{"formula": "SmAlO3", "sg": "Pnma", "measured": "volume 10.46 Å³/atom (diffraction)", "xc": "PBE0", "cell volume per atom [Å³ per atom]": 10}
{"formula": "AlTi4N3", "sg": "P63/mmc", "measured": "a = 2.99, c = 23.37 Å", "xc": "vdW-DF2", "cell length a [angstrom]": 3.047, "cell parameter along the c axis [angstrom]": 23.745}
{"formula": "Cs2W3O9(TeO3)", "sg": "P6_3", "xc": "r2SCAN", "remark": "of the electrons alone, at long wavelengths", "refraction index": 2.02, "birefringence magnitude": 0.160}
{"formula": "WOCl4", "sg": "I4", "measured": "volume 23.94 Å³/atom (diffraction)", "xc": "r²SCAN+D3", "remark": "D3 may have made this false", "cell volume per atom [Å³ per atom]": 23}
{"formula": "skutterudite CoP3", "xc": "HSE06+D3", "second-order elastic constant C33 [GPa]": 378, "second-order elastic constant C44 [GPa]": 135, "second-order elastic constant C66 [GPa]": 135}
{"formula": "chalcopyrite CuInSe2", "sg": "I-42d", "measured": "band gap 1.02 eV (chalcopyrite)", "xc": "r²SCAN0", "calculated lowest direct bandgap [eV]": 1.76}
{"formula": "chalcopyrite ZnSnAs2", "measured": "transverse speed of sound 2.49 km/s, Debye temperature 271 K (chalcopyrite, calorimetric, 0 K value, low-temperature specific heat)", "xc": "RPBE", "longitudinal sound speed c_l [km s⁻¹]": 4.13, "transverse elastic wave velocity [km s⁻¹]": 2.40, "Debye temperature (Θ_D) [K]": 261}
{"formula": "wurtzite GaN", "sg": "P63mc", "measured": "formation enthalpy -37.7 kcal/mol (standard heat of formation extracted from N2 equilibrium pressure curve, equilibrium N2 pressure)", "xc": "revPBE+D3", "E_f [eV per atom]": -0.5}
{"formula": "SrIn2As2", "sg": "P6_3/mmc", "xc": "PBEsol", "isotropic shear modulus [GPa]": 30.4, "Young's modulus (isotropic average) [GPa]": 75.6, "isotropic Poisson ratio ν": 0.244, "second-order elastic constant C11 [GPa]": 92.0, "second-order elastic constant C12 [GPa]": 27.5, "second-order elastic constant C13 [GPa]": 28.7}
{"formula": "tetragonal CsAuI3 perovskite", "sg": "I4/mmm", "measured": "a = 8.284, c = 12.092 Å (tetragonal distorted perovskite, powder X-ray diffraction)", "xc": "HSEsol", "cell length a [angstrom]": 8.212, "cell parameter along the c axis [angstrom]": 12.066}
{"formula": "titanite-type CaSi2O5", "sg": "C2/c", "measured": "CaSi2O5 (P-1): formation enthalpy -2483 kJ/mol (by high-temperature oxide melt calorimetry)", "xc": "HSE06", "E_f [eV per atom]": -3.0}
{"formula": "topaz-OH (Al2SiO4(OH)2)", "sg": "Pnma", "xc": "r²SCAN+rVV10", "E_f [eV per atom]": -2.7}
{"formula": "Cs2MgSn3Se8", "sg": "P2_12_12_1", "measured": "a = 7.905, b = 12.766, c = 18.474 Å (293 K, diffraction, on the paper's own axes)", "xc": "AM05", "cell length a [angstrom]": 7.993, "lattice constant b [angstrom]": 13.777, "cell parameter along the c axis [angstrom]": 18.587}
{"formula": "Be2(BO3)(OH)", "sg": "Pbca", "xc": "HSEsol", "ion-clamped dielectric constant": 2.52}
{"formula": "LiNbO3-type LiTaO3", "case": "structure from r2SCAN relaxation", "measured": "smallest direct gap 4.9 eV (298 K)", "xc": "mBJ", "calculated lowest direct bandgap [eV]": 5.22}
{"formula": "corundum-type Ti2O3", "sg": "R-3c", "measured": "band gap 0.1 eV", "xc": "B3LYP", "calculated VBM–CBM gap [eV]": 1.9}